Simulation summary

Compound, Space group, Theory, Reuss bulk modulus KR at room temperature (r2SCAN) [GPa], experimental value
GeSi₂O₆, C2, "r²SCAN, Reuss's bound at 300 K", 40.0, -
BiCdO₃, R3, "r²SCAN, Reuss's bound at 300 K", 106.1, -
keithconnite (Pd₂₀Te₇), -, "r²SCAN, Reuss's bound at 300 K", 112.8, -
Nb3Te2, I4/mmm, "r²SCAN+rVV10, Reuss's bound at 300 K", 46.2, -
Pd₂Tl, Pnma, "r²SCAN, Reuss's bound at 300 K", 117.0, -
CaRuRhSi₂, I4̄m2, "r²SCAN, Reuss's bound at 300 K", 118.6, -
rhombohedral GeSe, -, "r²SCAN+rVV10, Reuss's bound at 300 K", 32.3, GeSe (Pnma): bulk modulus = 37.9 GPa
Pd2B, Pnnm, "r²SCAN, Reuss's bound at 300 K", 173.8, -
tetragonal Fe₂B, -, "r²SCAN, Reuss's bound at 300 K", 227.3, bulk modulus = 164 GPa
Cr4GeS8, F-43m, "r²SCAN, Reuss's bound at 300 K", 60.8, -
Y2AgZn16, R3m, "r²SCAN, Reuss's bound at 300 K", 88.4, -
CaNi₂Al, P6₃/mmc, "r²SCAN, Reuss's bound at 300 K", 63.5, -